DFT results

crystal; space group; case; theory; volume [Å³ per atom]; experiment
AgInAu2Sn; P3m1; +1.2% biaxial strain in the (10-10) plane; PET-OMat-S (machine-learned potential); 22.8; -
NaCl-type YSe; -; at 0.5 GPa; SCAN; 23.6; YSe (Fm-3m) at ambient pressure: volume 23.76 Å³/atom (diffraction)
ZrRuN2; R-3m; -3% axial strain in the [11-20] direction; DFT (PBEsol); 10.2; -
Al; Fm-3m; at 6 GPa; PET-OMat-S (machine-learned potential); 15.4; Al (Fm-3m) at ambient pressure: volume 16.60 Å³/atom (diffraction)
Ti2WMoS8; P3m1; -; PBE+D3(BJ); 17.8; -
GeSi5C6; P3m1; -; GFN1-xTB (tight binding); 11.4; -
CrN; P-6m2; -; DFT (PBEsol); 7.8; CrN (Fm-3m): volume 8.92 Å³/atom (diffraction)
GeSnO4; P2_1/c; (001) in-plane biaxial strain of -0.8%; PET-MAD-S 1.6 (machine-learned potential); 10.5; -